First-principles data

tetragonal AuCl2Cs (space group No. 140) | r2SCAN+rVV10 | V/N 32.4 Å3/atom
orthorhombic Cs2MnO6Te (space group No. 44) | r2SCAN+U | V/N 18.7 Å3/atom
cubic perovskite strontium cobaltite (space group No. 221) | r²SCAN | V/N 10.9 Å3/atom; vs experiment: volume 11.23 Å³/atom (diffraction)
tetragonal NaPSe4Zn (space group No. 82) | r2SCAN+rVV10 | V/N 27.0 Å3/atom
orthorhombic Cs3GaPb4 (space group No. 36) | r²SCAN | V/N 48.6 Å3/atom
triclinic AgCsO3Te (space group No. 1) | r2SCANh | V/N 22.9 Å3/atom
VRu4Be3 (space group Im-3m) | LDA | V/N 11.0 Å3/atom
tetragonal mercurous fluoride (space group No. 139) | r2SCAN+D4 | V/N 18.2 Å3/atom; vs experiment: volume 18.25 Å³/atom (diffraction)
BaPdP (space group P213) | r²SCAN | V/N 24.0 Å3/atom
cubic ReW (space group No. 221) | PBE | V/N 15.6 Å3/atom
K4MnO3I2 (space group P21/m) | r2SCAN+rVV10 | V/N 29.2 Å3/atom
triclinic Fe5Li4O24P6 (space group No. 1) | r2SCAN+U | V/N 11.5 Å3/atom